{"formula": "Ir3Ga", "sg": "P4/mmm", "xc": "vdW-DF-cx", "remark": "without LO-TO splitting", "highest Γ-point phonon frequency [1/cm]": 214}
{"formula": "SrIn4", "sg": "I4/mmm", "xc": "PET-MAD-S 1.6 (machine-learned potential)", "remark": "without LO-TO splitting", "highest Γ-point phonon frequency [1/cm]": 177}
{"formula": "TaSe2", "sg": "R-3m", "case": "ε_biax = +1% in the (0001) plane", "xc": "rVV10", "remark": "without LO-TO splitting", "highest Γ-point phonon frequency [1/cm]": 246}
{"formula": "VNb2", "sg": "I4/mmm", "case": "cell parameters taken from VMo2", "xc": "GGA-PBEsol", "remark": "without LO-TO splitting", "highest Γ-point phonon frequency [1/cm]": 245}
{"formula": "orthorhombic Cu3Ge", "xc": "PET-OMat-S (machine-learned potential)", "remark": "without LO-TO splitting", "highest Γ-point phonon frequency [1/cm]": 235}
{"formula": "GeSi3", "sg": "P-3m1", "observed": "Si0.75Ge0.25 (diamond-type random alloy, Fd-3m): highest zone-centre phonon = 502 cm⁻¹ (film, 300 K, Raman scattering)", "xc": "r²SCAN", "remark": "without LO-TO splitting", "highest Γ-point phonon frequency [1/cm]": 500}
{"formula": "Na2BiInSe4", "sg": "P2/m", "xc": "SevenNet-0 (machine-learned potential)", "remark": "without LO-TO splitting", "highest Γ-point phonon frequency [1/cm]": 150}
{"formula": "β-Ga2O3", "sg": "C2/m", "case": "-1% biaxial strain in the (001) plane", "observed": "Ga2O3 (C2/m): highest zone-centre phonon = 767 cm⁻¹ (at room temperature, by Raman scattering, on a single crystal)", "xc": "GGA-PBEsol", "remark": "without LO-TO splitting", "highest Γ-point phonon frequency [1/cm]": 740}
{"formula": "RbBrF2", "sg": "R-3m", "case": "ε_biax = -0.75% in the (0001) plane", "xc": "HSE", "remark": "without LO-TO splitting", "highest Γ-point phonon frequency [1/cm]": 476}
{"formula": "WSi", "sg": "P4/nmm", "xc": "GGA-PBEsol", "remark": "without LO-TO splitting", "highest Γ-point phonon frequency [1/cm]": 385}
{"formula": "SrNiF6", "sg": "R-3m", "case": "pressurized to 16 GPa", "xc": "PET-OMAD-S (machine-learned potential)", "remark": "without LO-TO splitting", "highest Γ-point phonon frequency [1/cm]": 687}
{"formula": "La2FeAlO6", "sg": "I4/m", "xc": "HSE", "remark": "not the ground state; without LO-TO splitting", "highest Γ-point phonon frequency [1/cm]": 752}
{"formula": "Hg5SSeTe3", "sg": "R3m", "xc": "PET-MAD-S 1.6 (machine-learned potential)", "remark": "without LO-TO splitting", "highest Γ-point phonon frequency [1/cm]": 240}
{"formula": "hcp Al", "sg": "P6_3/mmc", "case": "-1.6% strain applied along the [0001] axis", "xc": "vdW-DF2", "remark": "without LO-TO splitting", "highest Γ-point phonon frequency [1/cm]": 284}
{"formula": "Li2ClI", "sg": "I-42d", "case": "ε_biax = +1.5% in the (001) plane", "xc": "GGA-PBEsol", "remark": "without LO-TO splitting", "highest Γ-point phonon frequency [1/cm]": 380}
{"formula": "K2RhO2F", "sg": "P-3m1", "xc": "GGA-PBEsol", "remark": "without LO-TO splitting", "highest Γ-point phonon frequency [1/cm]": 504}